When ZrTi2O (Cmmm) is calculated with r²SCAN, the volume is 14.8 Å³/atom.
We ran r2SCAN+rVV10 on SeO2 (Pnma) and found that its volume is 14.0 Å³/atom. Experiment gives SeO2 (P42/mbc) a volume of 14.75 Å³/atom (286 K, diffraction).
When LuCdCBr (P-3m1) is calculated with r2SCAN+D4, the volume is 20.0 Å³/atom.
When LaTc4Si2 (Cmmm) is calculated with linear response in PBEsol, the electron-phonon coupling λ is 0.68.
When La3Ga (Pm-3m) is calculated with r2SCANh, the energy of formation is -0.31 eV/atom.
When chalcopyrite-type LiPN2 is calculated with r²SCAN, the calculated Kane energy of the transition across the least direct gap is 0.00 eV.
We ran r²SCAN on Sc2Os3Al (P63/mmc) and found that its volume is 16.5 Å³/atom.
We ran r2SCAN+rVV10 on Ba2Ga2Se (R-3m) and found that its spin polarisation of the current, negative for the minority spin is 0.0 %, its root-mean-square Fermi velocity is 3.97 10⁵ m/s, its lowest plasma frequency of any direction is 0.27 eV, its resistivity times mean free path is 51.6 10⁻¹⁶ Ω m², its resistivity times mean free path, along the best axis is 34.6 10⁻¹⁶ Ω m² and its highest plasma frequency of any direction is 2.54 eV.
We ran r²SCAN on Li2Ge2O5 (lithium digermanate) (P4/nmm) and found that its net moment is 0.00 μB/atom.
When SrPb2AuO6 (Cmmm) is calculated with r²SCAN, the least plasma energy over polarisations is 1.12 eV, the share of sunlight that a flat surface absorbs is 74 % and the transmittance of daylight through a film 200 nm thick is 8 %.
When Sr2ZnWO6 (P21/c) is calculated with r²SCAN, the energy of formation is -2.71 eV/atom.
We ran rev-vdW-DF2 on YPtBi (F-43m) and found that its volume is 25.1 Å³/atom.
When K2CuAs (Cmcm) is calculated with r2SCAN+rVV10, the volume is 27.1 Å³/atom.
We ran HSE06+D3 on Al2SnAs2 (Pnma) and found that its volume is 24.2 Å³/atom.
We ran r²SCAN on NaTaSeS (P3m1) and found that its calculated band gap is 0.58 eV.
When Cu2ZnI4 (I-42m) is calculated with r2SCAN+rVV10, the net moment is 0.00 μB/atom.